Computed values

H6 Ir1 Li1 Rb2 (P-3m1, #164), (11-20) slab, 8.9-Å-thick slab by LDA → IP 4.21 eV
Ba1 O6 V2 (P2_1/c, #14), (010) slab, 7.9-Å-thick slab by HSE06 → E_vac − E_CBM 3.46 eV
tetradymite-type Sb2SeTe2, substitutional lead on the antimony site, 1/14 substitution by HSE06+D3(BJ) → theoretical largest E_g near the Fermi energy 0.408 eV, theoretical gap between the highest occupied and lowest unoccupied levels 0.000 eV [measured: undoped Sb2SeTe2 (R-3m): band gap = 0.34 eV (296 K, optical transmission)]
Cr2 La3 N6 (I4/mmm, #139), (101) slab, 3.7-Å-thick slab by HISS (remark: doubtful) → largest on-site spin moment 1.667 Bohr magnetons
Sm2BiO2 (I4/mmm) by r²SCAN → D(E) averaged from about 0.2 eV below to about 0.2 eV above E_F 1.189 states/eV per atom, spin polarization around the Fermi energy 89.94 %, largest on-site spin moment 4.986 Bohr magnetons
Ag1 Mg1 Pd2 (P4/mmm, #123), neutral vacant silver site, 32-atom cell, μ_i = μ_i(pure element) by PET-OMAD-S (machine-learned potential) → formation energy 1.62 eV
Ga1 La3 Mn1 Se7 (P6_3, #173), substitutional tellurium on the selenium site (site 2 of 3), 1/28 substitution by r2SCAN+rVV10 (remark: not the ground state) → theoretical largest E_g near the Fermi energy 1.533 eV, theoretical gap between the highest occupied and lowest unoccupied levels 1.533 eV
Al1 Ga4 Zn3 (R-3m, #166) by r2SCAN+D3(BJ) → D(E) averaged from about 0.4 eV below to about 0.4 eV above E_F 0.319 states/eV per atom
TiNbWN3 (P-6), neutral Ti vacancy, 36-atom cell by TASK (remark: doubtful: the average over energy may be far from the value at the Fermi level itself, and can even change the other way) → D(E) averaged from about 0.4 eV below to about 0.4 eV above E_F 0.131 states/eV per atom
Nb4VGe3 (I4/mcm), (100) surface, 10.0 Å film by HSE12s → work function 4.23 eV
Hf2CSn (R3m), (11-20) surface, 4.9 Å film by LDA → work function 3.71 eV
Fe1 Mn3 (P6_3/mmc, #194), (0001) slab, 11.7-Å-thick slab by PBEsol → surface energy 3.10 J/m²
Ag4 Zr1 (Immm, #71), (001) slab, 7.3-Å-thick slab by r2SCAN+SOC → work function 3.37 eV
hcp Sn (P63/mmc), (0001) surface, 21.3 Å film by MS0 → D(E) averaged from about 0.2 eV below to about 0.2 eV above E_F 0.523 states/eV per atom
Au2 In1 Sb1 (Cm, #8) by r²SCAN → volume 23.2 Å3/atom
orthorhombic SiS2 (Ibam, #72), substitutional germanium on the sulfur site, 1/24 substitution by HSE06+D3(BJ) → theoretical largest E_g near the Fermi energy 2.871 eV, theoretical gap between the highest occupied and lowest unoccupied levels 2.871 eV
Mo2 Nb3 Ta1 W6 (Immm, #71) by r2SCAN+SOC → theoretical band gap 0.00 eV
Nb2Pd (I4/mcm), (100) surface, 6.3 Å film by PBEsol → D(E) averaged from about 0.2 eV below to about 0.2 eV above E_F 1.166 states/eV per atom
ZrTi2Co6P6 (Fmmm) by PBEsol (remark: doubtful: it relaxed to a cell whose proportions differ from the given one's by over 8%) → magnetic moment 0.18 μ_B/atom
MnNi5 (Cmmm), (010) surface, 20.9 Å film by HSE06 (remark: doubtful: it includes the strain energy of another functional's geometry) → surface energy 2.20 J/m²
Ag3 As1 S4 (Pmn2_1, #31), (100) slab, 7.7-Å-thick slab by HSE06 → IP 6.49 eV
Al1 Au1 Ca1 Mg1 (C2/m, #12) by r²SCAN → unit-cell edge length a 10.49 Å, lattice parameter b 4.400 Å, unit-cell parameter c 7.647 Å, crystallographic density D_x 5.432 g/cm³, mean nearest-neighbour distance 2.748 Å, lattice parameter β (conventional cell) 92.49 deg
Ru3 Si2 V1 (P4/mmm, #123) by PBEsol → B_0 277 GPa
Ru4Ir4Ni (I4/mmm), (100) surface, 8.0 Å film by PBEsol → work function 4.74 eV
2H-WTe2 (P63/mmc), I substituting for Te, 1 in 16 by LDA (remark: doubtful: it includes the strain energy of another functional's geometry) → ΔE_sub 0.33 eV
Pt2 Sn1 Sr5 (I4/mcm, #140), substitutional calcium on the strontium site (3-fold site), 10% Ca-doped by r2SCAN+SOC → D(E) averaged from about 0.4 eV below to about 0.4 eV above E_F 0.526 states/eV per atom
La2Y2Ge2O (I4/mmm), (100) surface, 4.5 Å film by HISS → work function 2.95 eV
Si1 Zr8 (I4/mmm, #139), (001) slab, 6.3-Å-thick slab by r²SCAN → surface energy 1.60 J/m²
Fe1 O6 Ru1 Sr1 (P312, #149) by PBEsol+U (remark: doubtful: the cell isn't fully relaxed) → volume 13.5 Å3/atom
ZnGaSnSb3 (Imm2), neutral Sn-on-Ga antisite, 30-atom cell, from the pure elements by r2SCAN+SOC (remark: doubtful: it includes the strain energy of another functional's geometry) → formation energy 0.84 eV
C7 Hf2 Ta2 V3 (R-3m, #166) by r2SCAN+SOC (remark: doubtful: it includes the strain energy of another functional's geometry) → E_form -0.73 eV atom⁻¹
Al8 Fe4 Zr1 (I4/mmm, #139), neutral antisite iron on the aluminum sublattice (12-fold site), 26-atom cell, μ_i = μ_i(pure element) by PET-OMat-S (machine-learned potential) → formation energy 0.29 eV